[PET-MAD-S 1.6 (machine-learned potential)] Cs₃IBr₂ (space group No. 187): GH = 4.37 GPa, isotropic Young's modulus in the Voigt–Reuss–Hill (VRH) scheme = 11.50 GPa, C11 = 12.93 GPa, C12 = 8.35 GPa, C13 = 7.91 GPa, C33 = 21.81 GPa
[TPSS] NaAs (space group No. 19), at 3 GPa (remark: doubtful: the cell may not be fully relaxed): computed direct band gap = 0.835 eV
[PBE] MnFe₂Pt₃ (space group No. 123) (remark: doubtful): net spin moment = 1.81 Bohr magnetons per atom
[PBEsol] CdMn₂Te₃ (space group No. 156), +1% uniaxial strain along [0001]: net spin moment = 0.00 Bohr magnetons per atom
[EAM (force field)] NiWMo₂ (space group No. 35), -0.8% uniaxial strain along [100] (remark: doubtful: it relaxed to a cell whose proportions differ from the given one's by over 8%): V/N = 14.9 Å³ per atom
[r2SCAN] C15 ZrZn2 (space group Fd-3m), at 4 GPa: electronic DOS in a window of about ±0.2 eV centered on the Fermi energy = 1.222 states/eV per atom, melting temperature = 1570 K [measured: ZrZn2 (Fd-3m) at ambient pressure: melting point = 1453 K (quoted from phase-diagram compilations)]
[PBEsol] TiNb₃Al₂C₂ (space group No. 156), +2.4% biaxial strain in the (0001) plane, other dimensions held (remark: doubtful): total energy per atom referenced to zero strain = 19.04 meV per atom
[PBE+D3] ordered Ga₀.₈Al₀.₂As (space group No. 82): computed direct band gap = 0.661 eV [measured: Ga0.8Al0.2As (alloy, F-43m): band gap = 1.76 eV (film, low temperature, -400 mV bias, photocurrent onset)]